Calculated properties

Calculations on 3C-metallic silver with SevenNet-0 (machine-learned potential) yield a volume of 18 Å³/atom. In the lab, it shows a volume of 17.05 Å³/atom (293 K, diffraction).

With LAK, we obtain for TiSiC2 (P3m1) a formation energy of -0.2 eV/atom.

With rigid-ion Morse (force field), we obtain for zirconium oxide (Pnma) a volume of 22 Å³/atom. Measurements on ZrO2 (P21/c) find a volume of 11.88 Å³/atom (diffraction).

With LDA, we obtain for Ag3Bi (Pm-3m) a lattice constant a of 4.229 Å, a density of 11.70 g/cm³, a mean distance to the nearest neighbour of 2.990 Å and a shortest distance from Bi to another atom of 2.990 Å.

With PBE+U, we obtain for Ni3AsO4F3 (R3) a lattice constant a of 12.19 Å and a lattice constant c of 3.832 Å.

With PBE+D3(BJ), we obtain for β-GaS (P63/mmc) (-1% biaxial strain in the (0001) plane) a strain normal to the (0001) plane of 0.531 %.

Calculations on Ti4TeSe3 (P-6m2) with SevenNet-0 (machine-learned potential) yield a volume of 18 Å³/atom.

Calculations on ZrSiO4 (I41/amd) with GGA-PBE yield a static dielectric constant of 13. Experiment gives it a static permittivity of 12 (tetragonal).

Calculations on spinel iron thiochromite (Fd-3m) (at 10 GPa) with LAK yield a theoretical band gap of 0.0 eV.

With SevenNet-0 (machine-learned potential), we obtain for marcasite iron ditelluride a formation energy of -0.2 eV/atom. In experiments on it, the formation enthalpy is -17.2 kcal/mol, or -0.249 eV/atom (298 K).

Calculations on hcp Hf (P63/mmc) (+0.75% biaxial strain in the (10-10) plane) with r²SCAN yield a density of states within about 0.2 eV of the Fermi level of 0.667 states/eV per atom, a mean Fermi velocity of 4.573 10⁵ m/s, an energy relative to the unstrained cell of 1.622 meV/atom and a mean in-plane stress, positive in tension of 1.520 GPa.

With r²SCAN, we obtain for hcp yttrium (P63/mmc) a theoretical band gap of 0.0 eV. As measured, it has a band gap of 0 eV (α, a metal, no gap).